At the PBE level, Hf3ZrN4 in P-6m2 shows a formation energy of -1.71 eV/atom.
At the r2SCAN+rVV10 level, NaBe2(BO3)F2 in R32 shows a formation energy of -3.00 eV/atom.
At the r2SCAN+U level, CuGaCr4O8 in F-43m shows a formation energy of -2.14 eV/atom.
At the r2SCAN level, CsLiWO4 in I-4 shows a formation energy of -2.42 eV/atom.
At the HSE06 level, LaYNCl3 in P21/m shows a formation energy of -2.31 eV/atom.
At the PBEsol level, ErS in Fm-3m shows a formation energy of -2.09 eV/atom.
According to r2SCAN+rVV10, Na2CdS2 in Pbcn has a formation energy of -1.08 eV/atom.
At the r2SCAN+U level, BeCoO2 in I-42d shows a formation energy of -2.10 eV/atom.
According to r2SCAN, Ta4WC3 in P63/mmc has a formation energy of -0.47 eV/atom.
At the r2SCAN level, LuMnRh2 in Fm-3m shows a formation energy of -0.72 eV/atom.
At the r2SCAN+rVV10 level, LiAuSe in Cmme (no spin) shows a formation energy of -0.68 eV/atom.
At the r2SCAN level, YTiCu2In in P42/mnm (no spin) shows a formation energy of -0.25 eV/atom.
According to r2SCAN+U, Tl2CoPtF6 in P4/mmm has a formation energy of -1.77 eV/atom.
As measured, MnO (manganosite, Fm-3m) has a formation enthalpy of -385.22 kJ/mol (298 K, calorimetry). At the r2SCAN+U level, manganese monoxide (MnO) in R-3m shows a formation energy of -1.93 eV/atom.
At the r2SCAN level, K2SrBe2F8 in R-3m shows a formation energy of -3.60 eV/atom.
According to r2SCAN+U, CuMnO2 in C2/m has a formation energy of -1.50 eV/atom.
In experiments on K2CrCl4 (phase not stated), the formation enthalpy is -303.6 kcal/mol. At the r2SCAN+rVV10 level, potassium tetrachlorochromate(II) (K2CrCl4) in P21/c shows a formation energy of -1.96 eV/atom.
According to PBE, PbPd2O4 in I41/a has a formation energy of -0.67 eV/atom.
According to r2SCAN, Ca2AuBi in Cmcm has a formation energy of -0.82 eV/atom.
At the r2SCAN level, GdMoO4Cl in C2/m shows a formation energy of -2.71 eV/atom.
In the lab, ZrTiO4 (alloy, Pbcn) shows a formation enthalpy of -2024 kJ/mol (298.15 K, oxide-melt solution calorimetry). At the HSE06 level, ordered Zr0.5Ti0.5O2 in I41/amd shows a formation energy of -3.31 eV/atom.
According to r2SCAN, CuNi2Sb2O6(OH)4 in P21/c has a formation energy of -1.23 eV/atom.
According to r2SCAN+U, MgCo2MnO4 in P2 has a formation energy of -1.86 eV/atom.
According to PBE, RbNaSe in Pnma has a formation energy of -1.08 eV/atom.